Computed values

B2S3 [R-3c] / vdW-DF / lowest ω_opt(Γ) (< 0 if imaginary): 35.22 cm^-1
Hf2Se3S, sheet, -1.6% uniaxial strain along a shortest lattice vector / GGA-PBE / calculated bandgap: 0.52 eV
SnGe7Se8 [Cm] / r²SCAN+rVV10 / calculated bandgap: 1.01 eV
CaSrSn2O6 [P4/mmm], on the lattice of CaSrTi2O6 / GGA-PBE / mean distance to the closest neighbouring atom: 2.114 angstrom / average of the 6 shortest interatomic distances from the Sn site: 1.957 angstrom
ZnGa6SiN8 [Pm] / MACE-MPA-0+D3(BJ) (machine-learned potential) / modulus of rigidity (Hill average): 99.78 GPa / polycrystalline Young's modulus (Hill): 249.9 GPa / polycrystalline Poisson's ratio ν (Hill average): 0.253 / isotropic aggregate V_P: 7.210 km/s / shear sound speed (polycrystalline): 4.149 km/s / Debye characteristic temperature from elastic data: 613.6 K
Mo4Ag [Fmmm], uniaxial strain ∥ [010]: -1.5% / GGA-PBE / a: 3.193 angstrom / length of lattice vector b: 4.358 angstrom / c-axis length: 23.10 angstrom / ρ: 10.16 g cm⁻³ / mean distance to the closest neighbouring atom: 2.701 angstrom / shortest Mo–neighbor distance in the first coordination shell: 2.701 angstrom
tetragonal Zn3P2, +3% equibiaxial strain in (100) / GGA-PBEsol / c-axis length: 11.56 angstrom / ρ: 4.589 g cm⁻³ / mean distance to the closest neighbouring atom: 2.360 angstrom / shortest P–neighbor distance in the first coordination shell: 2.308 angstrom / maximum first-shell P–neighbour separation r_max: 2.629 angstrom / strain along the (100) plane normal: -1.724 % [observed: unstrained Zn3P2 (D5_9 type, P42/nmc): a = 8.12, c = 11.47 Å; unstrained Zn3P2 (tetragonal, P42/nmc): density = 4.54 g/cm³ (X-ray)]
L12 LaPd3 [Pm-3m], -1% biaxial strain in the (001) plane / GGA-PBEsol / volume per atom: 17.7 Å³/atom [observed: unstrained LaPd3 (Pm-3m): volume = 18.85 Å³/atom (diffraction)]
fluorite-type SiO2 [Fm-3m] / PBE+D3 / calculated smallest direct gap: 1.875 eV [observed: SiO2 (P42/mnm): optical gap = 8.75 eV (single crystal, 290 K, optical absorption threshold)]
rhombohedral BiFeO3 [R3c], -2.25% equibiaxial strain in (0001), other strain components zero / GGA-PBE / harmonic mean of the directional hole effective masses: 2.540 m0 / maximum atom-resolved spin moment: 3.655 Bohr magnetons / energy difference ΔE with respect to the unstrained lattice: 14.30 meV atom⁻¹ / mean in-plane stress (negative in compression): -7.996 GPa [observed: BiFeO3 (R3c): ordered moment = 3.9 μB (for Fe, give or take 0.2, including the spin that spreads onto neighbouring oxygen, at 5 K, by inelastic neutron scattering, on a single crystal)]
R8 Si [R-3] / MACE-MPA-0 (machine-learned potential) (remark: doubtful: this method may have relaxed the cell to another structure than the given one) / volume per atom: 18.4 Å³/atom [observed: Si (Fd-3m): volume = 20.02 Å³/atom (298 K, diffraction)]
TmSb [P63/mmc] / MACE-MPA-0 (machine-learned potential) / volume per atom: 29.7 Å³/atom [observed: TmSb (Fm-3m): volume = 28.14 Å³/atom (diffraction)]
SnS2 [Fd-3m], uniaxial strain ∥ [110]: -1% / HSEsol / calculated bandgap: 1.91 eV [observed: unstrained SnS2 (2H polytype, hexagonal layered, P-3m1): band gap = 2.25 eV (single crystal, 300 K, FTIR optical absorption)]
wurtzite CdTe [P63mc], +0.8% equibiaxial strain in (0001) / r²SCAN+rVV10 / energy difference ΔE with respect to the unstrained lattice: 0.804 meV atom⁻¹ / mean in-plane stress (negative in compression): 0.573 GPa
BiSbTe3, ultrathin sheet, under an in-plane biaxial strain of +0.5% / PBE0@PBE / calculated bandgap: 1.71 eV
HfZrO4 [Cmmm], uniaxial strain ∥ [001]: +0.8% / HSE06@PBE / calculated bandgap: 5.66 eV